First-principles data

trigonal Os2 P2 Pr1 (P3221) by r²SCAN => average volume per atom 18.1 A^3/atom
tetragonal Ag2 Ge1 Hg1 Te4 (I-42m) by r2SCAN+rVV10 => average volume per atom 31.6 A^3/atom
LaAu6Ga4 (P-6m2) by r²SCAN => average volume per atom 18.7 A^3/atom
triclinic Bi4 O11 Ta2 (P-1) by HSE => average volume per atom 14.7 A^3/atom
triclinic Ag4 Cu1 Ir3 O32 S8 (P-1) by r²SCAN => average volume per atom 12.6 A^3/atom
rhombohedral B2 O6 Tl2 Zr1 (R-3m) by r2SCAN+rVV10 => average volume per atom 14.0 A^3/atom
rhombohedral BiFeO3 (R3c) by HSE => average volume per atom 12.6 A^3/atom; vs experiment: volume = 12.40 Å³/atom (10 K, diffraction)
cubic ordered Mg0.25Cd0.75Te (P-43m) by r²SCAN => average volume per atom 34.9 A^3/atom
orthorhombic C7 Pd1 Si4 V20 (Cmm2) by r²SCAN => average volume per atom 11.1 A^3/atom
hexagonal Al3 Pa2 Pt1 (P63/mmc) by r²SCAN => average volume per atom 18.9 A^3/atom
cubic ordered LiMg0.5Zn0.5 (F-43m) by r²SCAN => average volume per atom 17.2 A^3/atom
Ga2VO4 (P4122) by r2SCAN+U => average volume per atom 10.4 A^3/atom
Gd3InO (Pm-3m) by r²SCAN => average volume per atom 22.6 A^3/atom
trigonal ordered HgSe0.8S0.2 (P3m1) by r2SCAN+rVV10 => average volume per atom 28.3 A^3/atom
monoclinic Ca8 Mo15 Nb1 O32 (C2/m) by r2SCAN+U => average volume per atom 13.7 A^3/atom
tetragonal O1 Sc2 Tl2 Y2 (I4/mmm) by r2SCAN+rVV10 => average volume per atom 22.0 A^3/atom
trigonal ordered CdSe0.8S0.2 (P3m1) by r2SCAN+rVV10 => average volume per atom 27.7 A^3/atom
rhombohedral Ag12 Al5 Ca2 (R-3m) by r²SCAN => average volume per atom 18.7 A^3/atom
triclinic N16 Ru1 Ti7 Zn8 (P1), NM calculation by r2SCANh => average volume per atom 11.9 A^3/atom
Bi2Mo3O12 (P21/c) by HSE => average volume per atom 14.6 A^3/atom; vs experiment: volume = 14.13 Å³/atom (296 K, diffraction)
monoclinic C3 K1 N3 O4 (C2/c) by r2SCAN+rVV10 => average volume per atom 13.5 A^3/atom
orthorhombic Rh1 Sc1 Si2 (Pnma) by r²SCAN => average volume per atom 15.1 A^3/atom; vs experiment: volume = 15.06 Å³/atom (diffraction)
orthorhombic holmium chromite (Pnma) by r2SCAN+U => average volume per atom 10.8 A^3/atom
orthorhombic Ga3 Th2 Zn1 (Fmmm) by r2SCAN+rVV10 => average volume per atom 22.0 A^3/atom